Simulation summary

[DFT-PBEsol] epsilon-dititanium nitride, -1.2% biaxial strain in the (100) plane: DOS within ~0.2 eV of E_F = 0.469 states/eV per atom, energy difference ΔE with respect to the unstrained lattice = 3.815 meV/atom, direction-averaged in-plane stress σ_ip (positive for tension) = -4.103 GPa
[HSEsol] Al2Rh [Fm-3m]: DOS within ~0.2 eV of E_F = 0.397 states/eV per atom, avg. Fermi velocity v_F = 9.831 10⁵ m/s
[SCAN] MoSc2S [R-3m]: DOS within ~0.2 eV of E_F = 0.741 states/eV per atom, avg. Fermi velocity v_F = 2.664 10⁵ m/s, near-E_F spin polarization = -8.75 %, maximum local spin moment = 0.708 Bohr magnetons
[DFT-PBEsol] MnBi2O6 [P-31m], on the lattice of MgBi2O6: DOS within ~0.2 eV of E_F = 0.579 states/eV per atom, near-E_F spin polarization = 33.57 %, maximum local spin moment = 2.149 Bohr magnetons
[WC] Mn2RuGa [P4/mmm] (remark: not the ground state): DOS within ~0.2 eV of E_F = 0.911 states/eV per atom, avg. Fermi velocity v_F = 2.937 10⁵ m/s, near-E_F spin polarization = 30.60 %, maximum local spin moment = 2.163 Bohr magnetons, magnetocrystalline anisotropy K per atom (K > 0 for an easy axis) = 0.165 meV/atom, K_u = 2.084 MJ/m³
[OFR2] alpha-tantalum: DOS within ~0.2 eV of E_F = 1.341 states/eV per atom, avg. Fermi velocity v_F = 5.934 10⁵ m/s, structural energy difference relative to the Pm-3n form = -24.50 meV/atom
[vdW-DF-C09] Al5Co2Ti [I4/mmm]: DOS within ~0.2 eV of E_F = 0.537 states/eV per atom
[TPSS] Fe3Ge [Pm-3m]: DOS within ~0.2 eV of E_F = 0.765 states/eV per atom, avg. Fermi velocity v_F = 2.789 10⁵ m/s, near-E_F spin polarization = -24.83 %, maximum local spin moment = 2.261 Bohr magnetons; vs experiment: ordered moment = 2.2 μB (for Fe, by magnetisation measurements)
[r2SCAN+rVV10] Sc3Pd2Ag [P4/mmm]: DOS within ~0.2 eV of E_F = 0.653 states/eV per atom
[DFT-r2SCAN] Cr3MoNbC2 [Cm], +1% uniaxial strain along [001] (remark: doubtful: the average over energy may be far from the value at the Fermi level itself, and can even change the other way): DOS within ~0.2 eV of E_F = 0.593 states/eV per atom
[DFT-HSE06] MnCo2Sn [Fm-3m], +1.5% biaxial strain in the (111) plane, other dimensions held: DOS within ~0.2 eV of E_F = 0.638 states/eV per atom, near-E_F spin polarization = -57.39 %, maximum local spin moment = 3.853 Bohr magnetons; vs experiment: unstrained MnCo2Sn (L2_1, Fm-3m): ordered moment = 3.6 μB (for Mn)
[DFT-PBEsol] PdCu4Ag [F-43m], on the lattice of PdCu4In: DOS within ~0.2 eV of E_F = 0.414 states/eV per atom
[SCAN+rVV10] MoTa6 [I4/mmm], -4.5% biaxial strain in the (110) plane: DOS within ~0.2 eV of E_F = 1.109 states/eV per atom
[optB88-vdW] Ga2ReTi2 [P4/mbm]: DOS within ~0.2 eV of E_F = 0.409 states/eV per atom
[DFT-PBEsol] CoRh2W [Cmcm]: DOS within ~0.2 eV of E_F = 0.863 states/eV per atom
[DFT-PBEsol] SnSb3 [R-3m], +1% uniaxial strain along [11-20]: DOS within ~0.2 eV of E_F = 0.384 states/eV per atom, energy difference ΔE with respect to the unstrained lattice = 0.498 meV/atom, uniaxial stress (tension positive) = 0.529 GPa
[DFT-HSE06] Nb5WCo4 [P4/mmm], +1.5% uniaxial strain along [001], other dimensions held: DOS within ~0.2 eV of E_F = 0.690 states/eV per atom, energy difference ΔE with respect to the unstrained lattice = 4.056 meV/atom, uniaxial stress (tension positive) = 5.771 GPa
[r2SCAN-L] SnPt2Pu2 [P4/mbm]: DOS within ~0.2 eV of E_F = 1.474 states/eV per atom, near-E_F spin polarization = 71.69 %, maximum local spin moment = 4.942 Bohr magnetons
[DFT-HSE06] InNi2Gd2 [P4/mbm]: DOS within ~0.2 eV of E_F = 0.460 states/eV per atom, near-E_F spin polarization = 5.83 %, maximum local spin moment = 7.137 Bohr magnetons
[r2SCAN+rVV10] NiPd2Ge4 [R-3m]: DOS within ~0.2 eV of E_F = 0.366 states/eV per atom
[DFT (LDA)] SiTe2 (silicon ditelluride) [I4/mcm], at 4.5 GPa: DOS within ~0.2 eV of E_F = 0.498 states/eV per atom
[PBEsol+SOC] Co3Pd [Pmmn]: DOS within ~0.2 eV of E_F = 0.755 states/eV per atom, maximum local spin moment = 1.772 Bohr magnetons, largest magnitude of the atomic orbital moment μ_L = 0.081 Bohr magnetons
[DFT-HSE06] Cr4Ta3 [I4/mmm], on the lattice of Ta3Nb4: DOS within ~0.2 eV of E_F = 0.558 states/eV per atom, near-E_F spin polarization = -71.57 %, maximum local spin moment = 3.872 Bohr magnetons
[DFT-HSE06] MAX-phase InZr2N, -1.6% biaxial strain in the (0001) plane: DOS within ~0.2 eV of E_F = 0.320 states/eV per atom, energy difference ΔE with respect to the unstrained lattice = 7.254 meV/atom, direction-averaged in-plane stress σ_ip (positive for tension) = -4.405 GPa